AuPbO2 (P63/mmc, no. 194), +0.8% strain applied along the [0001] axis; GGA-PBEsol; density of electronic states g(E) within roughly 0.2 eV on either side of the Fermi level 0.365 states/eV per atom; energy relative to the unstrained structure 0.439 meV per atom; stress along the uniaxial loading direction (positive for tension) 0.973 GPa
CuGaS2 (copper gallium disulfide) (R-3m, no. 166), (0001)-plane biaxial strain: -1.5%; GGA-PBEsol; density of electronic states g(E) within roughly 0.2 eV on either side of the Fermi level 0.377 states/eV per atom; avg. Fermi velocity v_F 4.349 10⁵ m/s; energy relative to the unstrained structure 4.318 meV per atom; mean in-plane stress (negative in compression) -2.932 GPa
face-centered cubic iridium; GGA-PBEsol; bulk elastic modulus 388 GPa; vs expt.: bulk modulus 371 GPa (fcc, 298 K, annealed)
Hf3CN2 (P-3m1); MACE-MPA-0 (machine-learned potential); E_f -1.59 eV/atom
GaVO4 (gallium vanadate) (Cmmm, no. 65); SevenNet-l3i5 (machine-learned potential) (remark: without LO-TO splitting); highest phonon wavenumber at q = 0 (without LO–TO splitting) 748 cm-1
Cr2OSeBr2 (Pmm2, no. 25), constrained to the Cr2OSBr2 lattice; GGA-PBEsol; magnetization M 1.00 Bohr magnetons per atom
NaScF4 (sodium scandium tetrafluoride) (P-6, no. 174), (11-20)-plane biaxial strain: +1%; r²SCAN; average volume per atom 10.6 Å³ per atom; vs expt.: unstrained NaScF4 (P31): volume 12.50 Å³/atom (293 K, diffraction)
Ge2SiN4 (I-42d, no. 122), +3% strain applied along the [100] axis; HSE06@PBE; calculated VBM–CBM gap 3.63 eV